Within DFT-HSE06, tetragonal BiInS2 (P4/nmm) is found to have a formation energy of -0.30 eV per atom.

Hf2PbC (P63/mmc) was studied in DFT-r2SCAN, where its volumetric mass density equals 13.32 g/cc, its energy relative to competing phases equals -40 meV atom⁻¹, its cohesive energy E_c equals 6.51 eV per atom and its total DOS at the Fermi energy equals 0.36 per eV per atom.

tetragonal BiSc4Te3 (I4/mmm) was studied in DFT-PBEsol, where its surface energy weighted by Wulff facet area fractions equals 0.45 J/m², its largest {hkl} Wulff area fraction equals 64 %, its flatness of the equilibrium crystal shape equals 1.15, its elongation of the Wulff shape equals 1, its equilibrium crystal shape (ECS) sphericity Ψ equals 0.80 and its energy of formation of a 5 nm nanocrystal equals -0.959 eV per atom.

ThMn12-type titanium dodecaberyllide was studied in DFT-r2SCAN, where its rigidity modulus equals 145 GPa and its modulus of elasticity equals 317 GPa. Measurements on TiBe12 (I4/mmm) find a shear modulus of 127 GPa (ceramic, ultrasonic velocity) and a Young's modulus of 294.9 GPa (polycrystal, nanoindentation).

triclinic MoSb3C8N8H20F24 (P1) was studied in r2SCAN+rVV10, where its rigidity modulus equals 10 GPa and its modulus of elasticity equals 25 GPa.

Within PBE0, monoclinic KSr7Mg16O24 (Cm) is found to have a calculated VBM–CBM gap of 1.71 eV.

Within r2SCAN+rVV10, orthorhombic Ba3In2Sn3 (Cmcm) is found to have a rigidity modulus of 19 GPa and a modulus of elasticity of 47 GPa.

Within the study of doping limits (r2SCAN+rVV10, against HSE06's band edges), monoclinic CuCdAlS3 (Cm) is found to have an E_CBM − E_pin for n-type doping of 0.59 eV and a p-type doping limit above the VBM of -0.07 eV.